Simulation summary

formula, symmetry, system, functional, remark, result, measured
CoGeIrTi, "I-4m2, no. 119", +2% axial strain along [001] at fixed cross-section, r2SCAN, -, "E_strain 5.821 meV atom⁻¹; σ (uniaxial, tension positive) 6.909 GPa", -
Cu3Pd, "I4/mmm, no. 139", -, LDA, -, average volume per atom 11.8 Å^3/atom, Cu3Pd (P4/mmm): volume = 12.50 Å³/atom (diffraction)
Cd4SSe2Te, "I-42m, no. 121", -, r2SCAN, -, electron effective mass 0.10 mₑ, -
Li6OTe2, "P-3m1, no. 164", -, SevenNet-l3i5 (machine-learned potential), -, enthalpy of formation -1.23 eV/atom, -
CsLi2F3, Immm, -, r2SCAN+SOC, -, calculated minimum direct band gap 8.316 eV, -
zinc titanium nitride (ZnTiN2), "I-42d, no. 122", applied [001]–[100] shear of +3.38%, PBEsol, -, static dielectric constant ε_0 15.4, -
InGa2AlSb4, Amm2, -, DD-r2SCANH, -, calculated E_gap 0.71 eV, -
S3Se3Sn2Ti, "P3m1, no. 156", pressurized to 1 GPa, r2SCAN+rVV10, -, relative volume change -3.100 %, -
GaOSc3, "Pmmm, no. 47", -, MACE-MPA-0 (machine-learned potential), -, average volume per atom 17.1 Å^3/atom, -
IrMoRhW, "Pmmm, no. 47", -, TM, -, average volume per atom 14.7 Å^3/atom, -
Mo2NbTa3W6, "Immm, no. 71", -, PBEsol, -, minimum optical phonon frequency ω_min at the Γ point (imaginary modes negative) 129.0 1/cm, -
geikielite (magnesium metatitanate), "R-3, no. 148", -, PBEsol, -, enthalpy of formation -3.08 eV/atom, "formation enthalpy = -1572.6 kJ/mol (trigonal, 298 K)"
Ga5AlN6, P3m1, -, GFN1-xTB (tight binding), -, average volume per atom 12.8 Å^3/atom, -
HfP2Zr3, "I4mm, no. 107", -, PBEsol, without LO-TO splitting, ω_max(Γ) 343 1/cm, -
AlB3P4, Cm, +0.8% biaxial strain in the (010) plane, r2SCAN, -, longest P bond length in the first coordination shell 2.312 Å; out-of-plane strain ε_⊥ for the (010) orientation -0.255 %, -
Be4SeTe3, "P-4m2, no. 115", pressurized to 2 GPa, r2SCAN, -, "minimum optical phonon frequency ω_min at the Γ point (imaginary modes negative) 80.42 1/cm; lattice thermal conductivity at 300 K, averaged over x, y and z 48.20 W/m·K; phonon thermal conductivity κ_ph in the plane normal to c at 300 K 52.89 W/m·K; c-axis κ_lat at 300 K 38.81 W/m·K; Tr(κ_L)/3 at 300 K with zero isotopic mass variance 71.53 W/m·K", -